Computed values

[PBE+D3(BJ)] ReSeTe (P-6m2): magnetic moment per atom = 0.09 μ_B/atom
[MEAM (force field)] B2 AlPd (Pm-3m), +1.6% uniaxial strain along [110]: atomic volume = 13.3 Å^3/atom
[rev-vdW-DF2] Sn4Si4C5Ge3 (P3m1), -1.2% biaxial strain in the (0001) plane: atomic volume = 17.0 Å^3/atom
[HSE06@PBE] GaAlN2 (P3m1): computed E_gap = 4.09 eV
[LDA] ZrTiN2 (R-3m): DOS near EF (about ±0.2 eV) = 0.406 states/eV per atom, ⟨vF⟩ = 6.655 10⁵ m/s
[GGA-PBEsol] SrGa2 (P6/mmm), +1.6% uniaxial strain along [1-100] (remark: without LO-TO splitting): highest phonon wavenumber at q = 0 (without LO–TO splitting) = 222 cm^-1
[GGA-PBE] Sn2GeSeTe2 (P-3m1), -1% biaxial strain in the (10-10) plane: lattice parameter c = 10.54 Å, density = 6.217 g/cm3, mean nearest-neighbor separation = 3.010 Å, minimum first-shell distance around Sn = 3.016 Å, longest Sn–X distance (X = first-shell neighbor) = 3.162 Å, εzz (z normal to the (10-10) plane) = 0.760 %
[PET-OMat-S (machine-learned potential)] GaAlNAs (P3m1): enthalpy of formation = -0.34 eV/atom
[optB88-vdW] cubic NbN, on the lattice of ZrN: bulk modulus K = 179 GPa [lab value: unstrained NbN (Fm-3m): bulk modulus = 348 GPa]
[rVV10] CrMoO6 (Pm) (remark: doubtful): harmonic mean of the directional hole effective masses = 1.732 mₑ
[LDA] Sn2I3Br3 (Pm): computed E_gap = 0.00 eV
[LDA] SrCaTi2O6 (I-42m), +1.6% biaxial strain in the (001) plane, other dimensions held (remark: doubtful): electron band mass = 0.78 mₑ